DFT results

hybrid DFT (HSE06) gives LiAgS [F-43m] a formation enthalpy of -0.8 eV atom⁻¹.

HSE12s gives rhombohedral KNaNb2O6 [No. 160] a calculated band gap of 3.9 eV.

HISS+SOC gives orthorhombic AlBNSb [No. 25] a cell volume per atom of 14 A^3/atom.

hybrid DFT (HSE06) predicts that tetragonal SrCuSeF [No. 129] (ε_[110] = -1%, uniaxial) has a unit-cell parameter a of 4.057 Å, a length of lattice vector c of 8.927 Å, a ρ of 5.631 g/cc, a nearest-neighbor distance averaged over all atoms of 2.504 Å, a minimum first-shell distance around F of 2.479 Å and a maximum first-shell bond length around fluorine of 2.479 Å. In experiments on unstrained SrCuSeF (P4/nmm), a = 4.063, c = 8.842 Å (diffraction).

HLE17 gives hexagonal TiWS2Te2 [No. 187] a magnetic moment of 0.0 μB per atom.

hybrid DFT (HSE06) gives Zr2WSi2 [P4/mbm] a calculated band gap of 0.0 eV.

PET-OMat-S+D3(BJ) (machine-learned potential) gives trigonal InGa5N6 [No. 156] a cell volume per atom of 12 A^3/atom.

WC predicts that tetragonal La2Mn2O3Te2 [No. 139] (in the La2Mn2O3Se2 lattice) has a calculated band gap of 0.0 eV.

HSE06+D3(BJ) predicts that monoclinic PtCl3I [No. 12] has a calculated band gap of 1.3 eV.

DFT (PBEsol) predicts that Zr2LiAu [P4/mmm] has an electronic density of states near the Fermi level (within about 0.2 eV) of 0.986 states/eV per atom, a Fermi velocity averaged over the Fermi surface of 4.134 10⁵ m/s, an isotropically averaged Drude plasma energy of 5.658 eV, an intraband plasma frequency ωp (E ∥ ab) of 5.837 eV, an intraband plasma energy for polarisation parallel to the c axis of 5.280 eV and a directionally averaged resistivity–mean free path product of 7.630 10⁻¹⁶ Ω m².

hybrid DFT (HSE06) predicts that orthorhombic MoW3N4 [No. 38] has an electronic density of states near the Fermi level (within about 0.2 eV) of 0.428 states/eV per atom.

DFT-LDA predicts that cubic Ti6In2O [No. 225] (remark: without LO-TO splitting) has a maximum zone-center phonon frequency (no LO-TO splitting) of 463 cm-1.

SOGGA11 predicts that tetragonal Ta3W2Ru [No. 123] has a formation enthalpy of -0.2 eV atom⁻¹.

DFT (PBEsol) predicts that monoclinic Zn3HgS2Se2 [No. 5] has a cell volume per atom of 22 A^3/atom.

DFT-LDA gives monoclinic Y4GaSi3 [No. 8] a calculated band gap of 0.0 eV.

PET-OMAD-S+D3(BJ) (machine-learned potential) gives rhombohedral Rb4HgSb2 [No. 166] a Hill shear modulus of 7.33 GPa, a modulus of elasticity (Hill average) of 18.87 GPa, a second-order elastic constant C11 of 25.27 GPa, a second-order elastic constant C12 of 12.11 GPa, a second-order elastic constant C13 of 6.11 GPa and a second-order elastic constant C33 of 34.09 GPa.

DFT (PBEsol) gives Zr2InC MAX phase [No. 194] a formation enthalpy of -0.8 eV atom⁻¹.

hybrid DFT (HSE06) gives CdHgZn2Se3Te [P1] a highest Γ-point phonon frequency of the simulation cell of 205.3 cm-1 and a mixing energy relative to Cd2Zn2Se3Te and Hg2Zn2Se3Te in the C2 structure of 0.237 meV per atom.

PBE0-1/3 predicts that trigonal AlB2P3 [No. 156] (under an applied pressure of 12 GPa) (remark: doubtful: the step to a band edge, which was taken from another method's bands, may not hold here) has a calculated band gap of 1.5 eV.

r²SCAN+SOC gives B20 NiSi [P213] an electronic density of states near the Fermi level (within about 0.2 eV) of 0.311 states/eV per atom.

DFT (r2SCAN) predicts that tetragonal Y2TiNbGe2 [No. 115] has a cell volume per atom of 21 A^3/atom.

MACE-MPA-0 (machine-learned potential) predicts that cubic Cu7Ag [No. 225] (remark: without LO-TO splitting) has a maximum zone-center phonon frequency (no LO-TO splitting) of 244 cm-1.

hybrid DFT (HSE06) predicts that hexagonal AlNiP [No. 187] has a cell volume per atom of 13 A^3/atom.

DFT (PBEsol) gives tetragonal Ta2Nb [No. 129] a calculated band gap of 0.0 eV.

hybrid DFT (HSE06) gives orthorhombic Nb2Ir3 [No. 71] an electronic density of states near the Fermi level (within about 0.2 eV) of 0.585 states/eV per atom, a Hill shear modulus of 127.0 GPa, a modulus of elasticity (Hill average) of 333.1 GPa, a ν_VRH of 0.312, a longitudinal acoustic velocity (polycrystalline average) of 5.319 km/s and an isotropic aggregate VS of 2.782 km/s.

r²SCANh+SOC predicts that tetragonal CuHg2AlSe4 [No. 121] has a calculated direct gap Eg,dir of 0.779 eV.

rev-vdW-DF2 gives monoclinic Zr4Fe4AlGa [No. 12] (remark: doubtful: it includes the strain energy of another functional's geometry) a mixing energy relative to Zr2Fe2Al and Zr2Fe2Ga in the Immm structure of -0.228 meV per atom.

DFT-LDA gives orthorhombic Sr2Cu3O5 [No. 65] a cell volume per atom of 13 A^3/atom.

optPBE-vdW gives orthorhombic AlBN2 [No. 26] ((100) biaxial strain, ε = -3.6%) a cell volume per atom of 8 A^3/atom.

DFT (r2SCAN) predicts that anti-ThCr2Si2-type Er2BiO2 has a cell volume per atom of 20 A^3/atom.

PBEsol+SOC predicts that tetragonal Mg3Ru2Ag [No. 123] has an electronic density of states near the Fermi level (within about 0.2 eV) of 0.800 states/eV per atom, a highest spin moment of any atom of 0.704 μ_B and a maximum absolute site-resolved orbital moment m_orb of 0.040 μ_B.

hybrid DFT (HSE06) gives orthorhombic KRb3H4Po4 [No. 44] a cell volume per atom of 34 A^3/atom.